We ran MACE-MPA-0 (machine-learned potential) on SrZrSeO6 (P312) and found that its lowest optical phonon frequency at Γ (imaginary shown as negative) is 69.54 cm^-1.

When SrCuInS3 (Cmcm) is calculated with MACE-MPA-0 (machine-learned potential), the lowest optical phonon frequency at Γ (imaginary shown as negative) is 43.82 cm^-1.

We ran DFT (PBEsol) on aluminium nitride (F-43m) ((001) plane strained biaxially by +3%) and found that its lowest optical phonon frequency at Γ (imaginary shown as negative) is 606.4 cm^-1, its Tr(κL)/3 at room temperature is 244.5 W/m·K, its κph(300 K) perpendicular to the c axis is 250.0 W/m·K, its c-axis κ_lat at room temperature is 233.5 W/m·K and its directionally averaged lattice thermal conductivity at room temperature without isotope scattering is 244.8 W/m·K. Experiment gives unstrained AlN (2H, P63mc) a thermal conductivity of 2.85 W/(cm K). Experiment gives unstrained AlN (P63mc) a thermal conductivity of 285 W/(m K) (295 K).

When lutetium orthoniobate (P2/c) is calculated with r2SCAN meta-GGA, the lowest optical phonon frequency at Γ (imaginary shown as negative) is 111.6 cm^-1, the Tr(κL)/3 at room temperature is 5.733 W/m·K and the directionally averaged lattice thermal conductivity at room temperature without isotope scattering is 5.735 W/m·K.

We ran MACE-MPA-0 (machine-learned potential) on GaGeSb (R-3m) and found that its lowest optical phonon frequency at Γ (imaginary shown as negative) is 32.20 cm^-1.

We ran DFT (PBEsol) on Cd5SeTe4 (R3m) ((0001) plane strained biaxially by -3%) and found that its lowest optical phonon frequency at Γ (imaginary shown as negative) is 19.67 cm^-1.

When SnAs2Se4 (R-3m) is calculated with rVV10, the lowest optical phonon frequency at Γ (imaginary shown as negative) is -42.70 cm^-1.

When Cd2Zn3O5 (Cm) is calculated with PET-MAD-S 1.6 (machine-learned potential), the lowest optical phonon frequency at Γ (imaginary shown as negative) is 58.27 cm^-1.